With r2SCAN, we obtain for orthorhombic TiCaO<sub>3</sub> in No. 63 a first-order pressure coefficient of the electronic gap of 14.2 meV/GPa, a calculated dE_g/d ln V of -2.71 eV, a calculated volume deformation potential of the minimum direct band gap of -2.74 eV and a B of 191 GPa. As measured, TiCaO3 (Pnma) has a bulk modulus of 167.1 GPa (polycrystal, pulse-echo ultrasonics). Calculations on orthorhombic LaNaP<sub>2</sub>O<sub>7</sub> in No. 62 with r2SCAN yield a first-order pressure coefficient of the electronic gap of 86.2 meV/GPa, a calculated dE_g/d ln V of -5.74 eV, a calculated volume deformation potential of the minimum direct band gap of -5.74 eV and a B of 66.6 GPa. Calculations on α-quartz-type FePO<sub>4</sub> with r²SCAN+U yield a first-order pressure coefficient of the electronic gap of 11.9 meV/GPa, a calculated dE_g/d ln V of -0.30 eV, a calculated volume deformation potential of the minimum direct band gap of -0.30 eV, a d ln M/d ln V of 0.00 and a B of 25.2 GPa. Experiment gives FePO4 (P3121) a bulk modulus of 24.2 GPa (high-pressure neutron powder diffraction). Calculations on orthorhombic Ca<sub>2</sub>GeTe<sub>3</sub> in No. 71 with r²SCAN+rVV10 yield a first-order pressure coefficient of the electronic gap of -11.2 meV/GPa, a calculated dE_g/d ln V of 0.50 eV, a calculated volume deformation potential of the minimum direct band gap of 0.46 eV and a B of 45.0 GPa. Calculations on monoclinic Pb<sub>3</sub>Cs<sub>2</sub>Br<sub>8</sub> in No. 12 with r²SCAN+rVV10 yield a first-order pressure coefficient of the electronic gap of 82.4 meV/GPa, a calculated dE_g/d ln V of -0.94 eV, a calculated volume deformation potential of the minimum direct band gap of -0.94 eV and a B of 11.4 GPa. With r2SCAN, we obtain for calcite-type InBO<sub>3</sub> a first-order pressure coefficient of the electronic gap of 57.1 meV/GPa, a calculated dE_g/d ln V of -9.56 eV, a calculated volume deformation potential of the minimum direct band gap of -10.1 eV and a B of 167 GPa. In the lab, it shows a bulk modulus of 158 GPa (synchrotron powder XRD in a diamond anvil cell at room temperature). Calculations on triclinic C<sub>10</sub>H<sub>10</sub>F<sub>2</sub>S<sub>2</sub> in No. 2 with r²SCAN+rVV10 yield a first-order pressure coefficient of the electronic gap of -108 meV/GPa, a calculated dE_g/d ln V of 1.28 eV, a calculated volume deformation potential of the minimum direct band gap of 1.32 eV and a B of 11.9 GPa. Calculations on orthorhombic Cu<sub>2</sub>Bi<sub>5</sub>K<sub>3</sub>S<sub>10</sub> in No. 58 with r²SCAN+rVV10 yield a first-order pressure coefficient of the electronic gap of 45.4 meV/GPa, a calculated dE_g/d ln V of -1.75 eV, a calculated volume deformation potential of the minimum direct band gap of -1.76 eV and a B of 38.6 GPa. With r2SCAN, we obtain for orthorhombic ThLa<sub>2</sub>S<sub>5</sub> in No. 62 a first-order pressure coefficient of the electronic gap of -23.5 meV/GPa, a calculated dE_g/d ln V of 1.65 eV, a calculated volume deformation potential of the minimum direct band gap of 1.65 eV and a B of 70.3 GPa. Calculations on Mg2CrO4 in C2/c with r²SCAN+U yield a first-order pressure coefficient of the electronic gap of -0.4 meV/GPa, a calculated dE_g/d ln V of 0.06 eV, a calculated volume deformation potential of the minimum direct band gap of 0.22 eV, a d ln M/d ln V of 0.33 and a B of 164 GPa. With r²SCAN+rVV10, we obtain for Rb4OBr2 in I4/mmm a first-order pressure coefficient of the electronic gap of -27.3 meV/GPa, a calculated dE_g/d ln V of 0.47 eV, a calculated volume deformation potential of the minimum direct band gap of 0.47 eV and a B of 17.2 GPa. With r²SCAN+rVV10, we obtain for monoclinic C<sub>18</sub>H<sub>18</sub>O<sub>6</sub>Zn in No. 5 a first-order pressure coefficient of the electronic gap of -77.2 meV/GPa, a calculated dE_g/d ln V of 1.09 eV, a calculated volume deformation potential of the minimum direct band gap of 0.97 eV and a B of 14.2 GPa. With r2SCAN, we obtain for O3-RhNaO<sub>2</sub> a first-order pressure coefficient of the electronic gap of 17.3 meV/GPa, a calculated dE_g/d ln V of -2.23 eV, a calculated volume deformation potential of the minimum direct band gap of -1.75 eV and a B of 129 GPa. Calculations on monoclinic KOH·H<sub>2</sub>O in No. 14 with r2SCAN yield a first-order pressure coefficient of the electronic gap of 187 meV/GPa, a calculated dE_g/d ln V of -5.22 eV, a calculated volume deformation potential of the minimum direct band gap of -5.38 eV and a B of 28.0 GPa. With r2SCAN, we obtain for rhombohedral SrBa<sub>2</sub>TeO<sub>6</sub> in No. 148 a first-order pressure coefficient of the electronic gap of 80.6 meV/GPa, a calculated dE_g/d ln V of -8.80 eV, a calculated volume deformation potential of the minimum direct band gap of -8.96 eV and a B of 109 GPa. With r2SCAN, we obtain for orthorhombic RbIO<sub>2</sub>F<sub>2</sub> in No. 29 a first-order pressure coefficient of the electronic gap of -127 meV/GPa, a calculated dE_g/d ln V of 2.75 eV, a calculated volume deformation potential of the minimum direct band gap of 2.90 eV and a B of 21.7 GPa.